Calculated properties

## CaSrNF (11-20) surface (#160), film thickness 7.2 Å
PBEsol results
CBM depth below vacuum: 1.77 eV

## AuPdPtTi (100) surface (#119), film thickness 5.9 Å
PET-OMat-S (machine-learned potential) results
surface energy: 1.80 J m⁻²

## CsRbVF2Br4 (I-4m2)
TASK results
maximum atom-resolved spin moment: 1.131 Bohr magnetons

## AlGaIn4Sb6 (#5), Sn replacing In (SnIn) (site 1 of 4), on 1 of 12 sublattice sites
r²SCAN results
remark: doubtful: the cells may differ in a second way, such as a distortion that only some of them made, so their differences needn't come from the stated change
substitutional energy: 0.34 eV

## Sn3Ag2Se8 (#12)
PBEsol+D3 results
theoretical HOMO-LUMO gap: 0.000 eV

## Pt5Co3Fe2 (110) surface (#123), film thickness 7.6 Å
HSE12 results
remark: doubtful: the cells may be in different spin or electronic states, so their differences needn't come from the stated change
DOS near E_F (about ±0.2 eV): 0.242 states/eV per atom
spin polarisation of the electronic states near the Fermi level: -21.75 %
maximum atom-resolved spin moment: 3.615 Bohr magnetons

## Sn2PtIrMn2 (#115)
PBEsol results
speed of sound (longitudinal, polycrystalline): 3.880 km/s
v_t (polycrystal): 1.661 km/s
Θ_D (elastic): 210.0 K

## Mo4W2Nb (110) surface (#107), film thickness 11.1 Å
N12 results
workfunction: 4.22 eV

## Ru2CoNiGe4 (Cm), (010) surface, 5.6 Å film
r²SCAN results
theoretical bandgap: 0.00 eV

## InPtRhHf (100) surface (#119), film thickness 6.3 Å
r2SCAN+SOC results
DOS near E_F (about ±0.2 eV): 0.754 states/eV per atom

## Sc3Te4 (#65), Br replacing Te (BrTe) (5-fold site), on 1 of 16 sublattice sites
HSE06 results
DOS near E_F (about ±0.4 eV): 0.348 states/eV per atom

## Ge2Bi2Te5 (#160), Cd replacing Bi (CdBi) (site 2 of 2), on 1 of 8 sublattice sites
HSE06 results
theoretical widest gap in the density of states around E_F: 0.625 eV
theoretical HOMO-LUMO gap: 0.000 eV

## Pd3Ti3GeSi2 (#44)
r²SCAN results
formation energy: -0.70 eV atom⁻¹

## Ga4InPAs4 (#44)
r²SCAN results
orientationally averaged effective hole mass (harmonic average): 0.136 m0

## RhPoBr, neutral vacant Br site (VBr) in a sheet, 36-site supercell
HSE06 results
theoretical widest gap in the density of states around E_F: 1.160 eV
theoretical HOMO-LUMO gap: 0.477 eV
total magnetic moment per cell: 1 Bohr magnetons
maximum atom-resolved spin moment: 0.166 Bohr magnetons

## AgP2BiS6 (#2), Zr replacing Bi (ZrBi), on 1 of 4 sublattice sites
HSE06 results
theoretical widest gap in the density of states around E_F: 1.168 eV
theoretical HOMO-LUMO gap: 0.997 eV
total magnetic moment per cell: 1 Bohr magnetons
maximum atom-resolved spin moment: 0.560 Bohr magnetons
expt.: undoped AgP2BiS6 (P-1): band gap = 1.7 eV (powder, 295 K, diffuse reflectance)

## ZrMgK2S4 (#10)
PBEsol results
remark: doubtful
mean electronic dielectric constant ε_∞: 5.925
long-wavelength refractive index n_∞ averaged over polarisation directions: 2.434

## ZnCd5S4Se2 (#156), neutral vacant S site (VS) (site 1 of 4), supercell size: 36 atoms, reference: pure elements
PBEsol results
E_f: 2.81 eV

## Ag6Ca5Sr (#10), neutral vacant Ag site (VAg) (next to 6 Ag, 6 Ca and 2 Sr), 24-site supercell
PBEsol results
DOS near E_F (about ±0.4 eV): 0.689 states/eV per atom

## Ca2Pd6Sb (C2/m), (110) surface, 9.7 Å film
r²SCAN results
avg. NN distance r_NN: 2.664 Å
film thickness (nucleus to nucleus): 8.539 Å
minimum atomic pair distance r_min: 2.527 Å

## NiPd3Si3Ge (#6)
r²SCAN results
formation energy: -0.45 eV atom⁻¹

## W3NbS3Se5 (#8)
r2SCAN+D3(BJ) results
lattice parameter a: 26.12 Å
unit cell dimension b: 3.286 Å
lattice constant c: 5.694 Å

## HgCd2Se2Te (#8), As replacing Se (AsSe) (site 3 of 4), on 1 of 12 sublattice sites
r²SCAN results
lattice parameter a: 16.46 Å
unit cell dimension b: 4.449 Å
lattice constant c: 10.55 Å
average distance from the impurity site to the 4 nearest atoms: 2.582 Å
relative change in volume per atom: -0.268 %

## AlV5 (#65)
HSE06 results
DOS near E_F (about ±0.2 eV): 0.589 states/eV per atom

## HMnOCl (#36)
PBEsol results
maximum atom-resolved spin moment: 4.222 Bohr magnetons

## In3GaSeS3 (Pm)
HSE06 results
lattice parameter a: 5.108 Å
unit cell dimension b: 3.916 Å
lattice constant c: 10.36 Å

## SrPtZn (P63/mmc), (11-20) surface, 4.3 Å film
r²SCAN results
workfunction: 2.92 eV

## CuNiCo4 (#156)
PBEsol results
formation energy: 0.05 eV atom⁻¹

## Al4Ag5 (#139), neutral vacant Al site (VAl), supercell size: 27 atoms, chemical potential limit: Al-rich
r2SCAN+D3(BJ) results
E_f: 0.23 eV

## Ir4TiLa2Ge3 (#115), neutral antisite Ti on the Ge sublattice (TiGe) (4-fold site), 30-site supercell
PBEsol results
remark: doubtful: the average over energy may be far from the value at the Fermi level itself, and can even change the other way
DOS near E_F (about ±0.4 eV): 0.656 states/eV per atom

## AlAu3Mn2 (110) surface (#99), film thickness 7.1 Å
r²SCAN results
avg. NN distance r_NN: 2.688 Å

## MgSr3P (#221)
PBEsol results
DOS near E_F (about ±0.4 eV): 0.906 states/eV per atom